Simulation summary

r2SCAN+rVV10 run on GeSb2Se4 (R-3m) finished: formation enthalpy = -0.2 eV per atom
r2SCAN meta-GGA run on Rh18Zn10SiB8 (P4/mbm) finished: formation enthalpy = -0.5 eV per atom
r2SCAN+rVV10 run on Sn5(BF4)F9 (P2_1/c) finished: formation enthalpy = -2.6 eV per atom
r2SCAN meta-GGA run on LiNiN (P4/mmm) finished: formation enthalpy = -0.1 eV per atom
r2SCAN+rVV10 run on Cu2HgO4 (I41/a) finished: formation enthalpy = -0.6 eV per atom
r2SCAN+rVV10 run on ZnSb2Te4 (R-3m) finished: formation enthalpy = -0.2 eV per atom
r2SCAN meta-GGA run on Ca3SnSe4 (P4/mmm) finished: formation enthalpy = -1.8 eV per atom
r2SCAN meta-GGA run on Ni3CuO (Pm-3m) finished: formation enthalpy = -0.2 eV per atom
r2SCAN meta-GGA run on Zn3Mn9O16 (P-4m2) finished: formation enthalpy = -2.0 eV per atom
r2SCAN meta-GGA run on Co2ZnGe (Fm-3m) finished: formation enthalpy = 0.0 eV per atom
r2SCAN+rVV10 run on ScAgSn (Ima2) finished: formation enthalpy = -0.5 eV per atom
r2SCAN meta-GGA run on SrZnB2O5 (C2) finished: formation enthalpy = -2.6 eV per atom
r2SCAN meta-GGA run on ScNiAl2 (Cmcm) finished: formation enthalpy = -0.7 eV per atom
r2SCAN meta-GGA run on rhombohedral aluminium carbide finished: formation enthalpy = -0.2 eV per atom; vs measured: formation enthalpy = -50 kcal/mol, or -0.31 eV/atom
r2SCAN+rVV10 run on La3Co2Sn7 (Cmmm) finished: formation enthalpy = -0.6 eV per atom
r2SCAN meta-GGA run on Ni3P (I-4) finished: formation enthalpy = -0.4 eV per atom; vs measured: formation enthalpy = -192 kJ/mol (give or take 0.021, interpolated from the trend with composition, by direct drop calorimetry)
r2SCAN meta-GGA run on Ca4Zr4Ge7RuO28 (P1) finished: formation enthalpy = -2.6 eV per atom
r2SCAN meta-GGA run on LiTb2Pd5 (I4/mmm) finished: formation enthalpy = -0.9 eV per atom
r2SCAN+U run on NaSr15Cu8O24 (C2) finished: formation enthalpy = -2.3 eV per atom
HSE06 hybrid DFT run on silicon(II) sulfide (Cmcm) finished: formation enthalpy = -0.5 eV per atom
r2SCAN+rVV10 run on Nb3MoSe8 (P63/mmc) finished: formation enthalpy = -0.9 eV per atom
r2SCAN meta-GGA run on Co3Ru4 (R-3m) finished: formation enthalpy = 0.2 eV per atom
r2SCAN meta-GGA run on Zr2SnN (P63/mmc) finished: formation enthalpy = -1.2 eV per atom
r2SCAN+rVV10 run on ScPtSi (Pnma) finished: formation enthalpy = -1.3 eV per atom